Simulation summary

1. In4NAs3 in R3m, (11-20) surface, 10.2 Å film: DFT (LDA) computed VBM–CBM gap 0.3 eV
2. Cd4Hg2Se5S in P3m1: PBEsol0 computed VBM–CBM gap 1.2 eV
3. rock-salt MgS in Fm-3m: DFT-HSE06 computed VBM–CBM gap 3.7 eV
4. Sc4SeTe5 in Cm: rVV10 computed VBM–CBM gap 0.4 eV
5. NiAl, (110)-oriented slab, t ≈ 14 Å, outermost Al atoms replaced with Pt: DFT-PBE computed VBM–CBM gap 0.0 eV
6. In5P3As2 in I-4m2, (100) surface, 4.3 Å film: TPSS computed VBM–CBM gap 1.7 eV [lab value: In5P3As2 (alloy, F-43m): band gap 0.93 eV (film, 4 K, photoluminescence)]
7. MgZnO2(11-20) slab in P3m1, film 6.6 angstroms in thickness: DFT-HSE06 computed VBM–CBM gap 3.8 eV [lab value: MgZnO2 (alloy, P63mc): band gap 4.5 eV (film)]
8. SrHfTe6 in Amm2, freestanding sheet, layer count 1: DFT (LDA) computed VBM–CBM gap 0.0 eV
9. wurtzite ZnSe in P63mc, (10-10) surface, 13.8 Å film: HSE06@PBE computed VBM–CBM gap 2.7 eV [lab value: bulk ZnSe (wurtzite, P63mc): band gap 2.8 eV]
10. GeSiO4(001) slab in P2/c, film 4.7 angstroms in thickness: DFT-PBE computed VBM–CBM gap 3.6 eV
11. CrCoS2Br2, freestanding sheet: HSE03 computed VBM–CBM gap 1.2 eV
12. Ga3AlP2As2(010) slab in Cm, film 6.0 angstroms in thickness: MS2 computed VBM–CBM gap 0.6 eV
13. alpha-SnSe in Pnma: DFT-HSE06 (remark: doubtful: the k-points may have missed a band edge, or a crossing of bands) computed VBM–CBM gap 1.3 eV [lab value: band gap 0.88 eV (B29)]
14. ZrTiO4 in I-4m2: DFT-PBE computed VBM–CBM gap 2.2 eV [lab value: ZrTiO4 (alloy, Pbcn): band gap 3.65 eV (diffuse reflectance at room temperature)]
15. Ag in R-3m, (0001) surface, 21.8 Å film: DFT-r2SCAN computed VBM–CBM gap 0.0 eV [lab value: bulk Ag (phase not stated): band gap 0 eV (a metal, no gap)]
16. Cd2AsCl(11-20) slab in P3m1, film 4.4 angstroms in thickness: DFT-HSE06 computed VBM–CBM gap 2.6 eV